Q: What does B3LYP give for γ-InSe (space group R3m) (+3% uniaxial strain along [1-100])?
A: The computed E_gap is 1.08 eV.
In experiments on unstrained InSe (layered bulk crystal, polytype not specified, R3m), the band gap is 1.35 eV (optical transmission).

Task: estimate the HSE result for AgGaCl3Br (space group P1).
Answer: computed E_gap 4.66 eV

Q: What does HSE give for ordered CdSe0.2Te0.8 (space group I-4)?
A: The computed E_gap is 1.47 eV.
When CdSe0.2Te0.8 (alloy, F-43m) is measured, the band gap is 1.43 eV (photoluminescence).

Q: What does WC give for BiAsTa2O8 (space group P-1)?
A: The computed E_gap is 2.73 eV.

Q: What does TASK give for Mg2SnPbPAs3 (space group P1)?
A: The computed E_gap is 1.12 eV.

Task: estimate the GGA-PBEsol result for MgTa2Se6 (space group Imm2).
Answer: computed E_gap 0.00 eV

Task: estimate the GW (G0W0 from PBEsol) result for YN (space group P63/mmc) (+4.5% [1-100]/[11-20] shear strain).
Answer: computed E_gap 1.62 eV
As measured, unstrained YN (Fm-3m) has a band gap of 1.5 eV.

Task: estimate the SCAN result for In3NAs2 (space group P3m1).
Answer: computed E_gap 0.00 eV

Task: estimate the HSE result for FrCs3Br4 (space group Cmmm) (biaxially strained by -2.25% in the (010) plane).
Answer: computed E_gap 5.38 eV

Q: What does r²SCAN give for Na2TiCrSe4 (space group P2/m)?
A: The computed E_gap is 0.00 eV.

Task: estimate the r2SCAN+D4 result for Al3BN4 (space group P-43m) (at 3 GPa).
Answer: computed E_gap 3.99 eV

Task: estimate the HSE12s result for B2 CoSi (+0.5% strain applied along the [001] axis).
Answer: computed E_gap 0.00 eV

Q: What does HSE give for Ge2STe (space group Cm) (+1.5% biaxial strain in the (100) plane)?
A: The computed E_gap is 1.02 eV.

Task: estimate the r²SCAN result for Zn2Y (space group Fd-3m).
Answer: computed E_gap 0.00 eV

Q: What does HSE give for Hf2Ge (space group I4/mcm) (+3% strain applied along the [100] axis)?
A: The computed E_gap is 0.00 eV.
Measurements on unstrained Hf2Ge (I4/mcm) find a band gap of 0 eV (metallic, no gap).

Task: estimate the N12-SX result for K2HfH6 (space group P-62m).
Answer: computed E_gap 4.99 eV

Q: What does HSE give for GaIn2B2As5 (space group Cm)?
A: The computed E_gap is 0.81 eV.

Task: estimate the r2SCANh result for Be4Zn4S5Se3 (space group P3m1).
Answer: computed E_gap 3.32 eV

Task: estimate the DFT-LDA result for B2AsN (space group P-4m2).
Answer: computed E_gap 0.00 eV

Task: estimate the GW (G0W0 from r2SCAN) result for CdPb2S3 (space group Immm) (biaxially strained by +0.8% in the (001) plane).
Answer: computed E_gap 1.32 eV

Task: estimate the HSE12 result for CdHg3S4 (space group P-43m) (on the lattice of MgHg3S4).
Answer: computed E_gap 1.17 eV

Q: What does HISS give for HgSn4SeTe4 (space group I4mm) (on the lattice of PbSn4SeTe4)?
A: The computed E_gap is 0.00 eV.

Task: estimate the GGA-PBEsol result for Fe2Si (space group P-3m1) (+1% biaxial strain in the (0001) plane).
Answer: computed E_gap 0.00 eV

Q: What does HSE give for In3GaAlSb5 (space group Imm2)?
A: The computed E_gap is 0.64 eV.